Ir4ZnAlB4 (C2/m)
functional: PET-MAD-S 1.6 (machine-learned potential)
remark: doubtful: it relaxed to a cell whose proportions differ from the given one's by over 8%
volume per atom: 11.1 Å^3/atom

SbFeO2S (Pmm2)
functional: rev-vdW-DF2
net spin moment: 0.63 μ_B/atom

AlInO3 (R3m)
functional: MACE-MPA-0 (machine-learned potential)
remark: without LO-TO splitting
highest phonon wavenumber at q = 0 (without LO–TO splitting): 674 1/cm

Pt2RuSi8Ti (P2/m), P = 4 GPa
functional: rSCAN
calculated bandgap energy: 0.00 eV

As3PZn6 (R-3m)
functional: PET-OMAD-S (machine-learned potential)
elastic stiffness c44: 17.73 GPa

delta-Ni3Ta, -2.4% uniaxial deformation along [001]
functional: DFT-PBE
calculated bandgap energy: 0.00 eV

C3Ge4Si7 (R3m)
functional: PET-OMat-S (machine-learned potential)
Hill shear modulus: 51.82 GPa
polycrystalline Young's modulus (Hill): 131.7 GPa
elastic stiffness c11: 143.6 GPa
elastic stiffness c12: 46.77 GPa
elastic stiffness c13: 68.65 GPa
elastic stiffness c33: 238.9 GPa

HfO4Sn (Cmmm), (001) plane strained biaxially by +3%, remaining dimensions unchanged
functional: DFT (LDA)
calculated minimum vertical band gap: 1.858 eV

S2Sn, 2D sheet
functional: HSEsol
electron affinity χ: 5.02 eV

HfPtS2Te2 (Cm)
functional: PET-MAD-S 1.6 (machine-learned potential)
lowest zone-center optical phonon frequency (negative if imaginary): 48.02 1/cm

Zr2Si3C5 (R3m)
functional: DFT-PBE
lowest zone-center optical phonon frequency (negative if imaginary): -27.33 1/cm

rock-salt CdS (Fm-3m)
functional: PBE+D3(BJ)
crystallographic density D_x: 6.049 g/cm^3
mean nearest-neighbour distance: 2.707 Å
cell parameter a: 5.414 Å
shortest Cd nearest-neighbor distance: 2.707 Å
expt.: a = 5.464 Å (powder); CdS (hexagonal, P63mc): density = 4.82 g/cm³ (298 K)

In2GaAlO6 (Cm), +2% biaxial strain in the (001) plane, other dimensions held
functional: DFT-r2SCAN
directionally averaged hole effective mass (harmonic mean): 2.819 m_e
E_strain: 9.252 meV atom⁻¹
⟨σ_∥⟩ (tension positive): 6.463 GPa

AuInSn3 (Cc), biaxial ε_∥ = -0.5%, (100) plane
functional: DFT-PBE
remark: doubtful
E_strain: 0.282 meV atom⁻¹

Se6SiW6Zn (P-6)
functional: DFT-PBE
ΔE_f: 0.00 eV per atom

BiGeScSe4, 2D sheet
functional: DFT (LDA)
calculated bandgap energy: 0.94 eV

CdGe2MgO6 (Pmn21)
functional: DFT-PBE
directionally averaged hole effective mass (harmonic mean): 1.792 m_e

LaScO3 (R-3c)
functional: revTPSS
calculated bandgap energy: 4.16 eV
expt.: LaScO3 (Pnma): band gap = 6.0 eV (onset of optical conductivity)

hexagonal LiO, (0001) plane strained biaxially by +1.5%, remaining dimensions unchanged
functional: PET-OMat-S (machine-learned potential)
E_strain: 2.486 meV atom⁻¹
⟨σ_∥⟩ (tension positive): 3.119 GPa

GaS (P63mc), constrained to the GaSe lattice
functional: PBE+D3(BJ)
calculated bandgap energy: 0.86 eV
expt.: unstrained GaS (phase not stated): band gap = 2.5 eV (indirect, bulk)

Al2Ca (P6/mmm), P-3m1 symmetry prior to optimization
functional: PET-MAD-S 1.6 (machine-learned potential)
volume per atom: 22.5 Å^3/atom
expt.: Al2Ca (Fd-3m): volume = 21.49 Å³/atom (diffraction)

NiPdSi2 (Pmm2)
functional: PET-OMat-S (machine-learned potential)
remark: doubtful
compression modulus: 160 GPa

NiSi4Zr (R-3m), constrained to the TiNiSi4 lattice
functional: DFT-PBEsol
density of electronic states g(E) within roughly 0.2 eV on either side of the Fermi level: 0.242 states/eV per atom

PbSc2Te4 (R-3m)
functional: r2SCAN+rVV10
average electron effective mass: 1.46 m_e

MnO2 (Fd-3m), spins ferromagnetic
functional: WC
net spin moment: 1.00 μ_B/atom

B20 NiSi (P213), +1.2% uniaxial strain along [111]
functional: DFT-PBE
density of electronic states g(E) within roughly 0.2 eV on either side of the Fermi level: 0.342 states/eV per atom

AuLa (Cmcm), biaxial ε_∥ = +0.5%, (001) plane
functional: DFT-PBEsol
density of electronic states g(E) within roughly 0.2 eV on either side of the Fermi level: 0.734 states/eV per atom
mean Fermi speed: 4.374 10⁵ m/s
E_strain: 0.324 meV atom⁻¹
⟨σ_∥⟩ (tension positive): 0.371 GPa

Al2AsP (R3m), biaxial ε_∥ = +1%, (0001) plane
functional: DFT-PBEsol
remark: without LO-TO splitting
highest phonon wavenumber at q = 0 (without LO–TO splitting): 413 1/cm

Au3Ir3Mn2 (P-4m2)
functional: DFT-PBEsol
volume per atom: 14.8 Å^3/atom

hexagonal Gd2O3 (P-3m1), -1.5% uniaxial strain along [1-100]
functional: DFT-r2SCAN
lowest zone-center optical phonon frequency (negative if imaginary): 103.7 1/cm

GeSi3Ta2Zr2 (Pm)
functional: DFT-PBE
cell parameter a: 4.847 Å
b lattice parameter: 3.694 Å
unit cell dimension c: 7.756 Å
crystallographic density D_x: 8.385 g/cm^3
mean nearest-neighbour distance: 2.651 Å
conventional unit cell angle β: 90.20 °

AgF4Sc (R-3m)
functional: DFT-r2SCAN
remark: doubtful
directionally averaged hole effective mass (harmonic mean): 5.180 m_e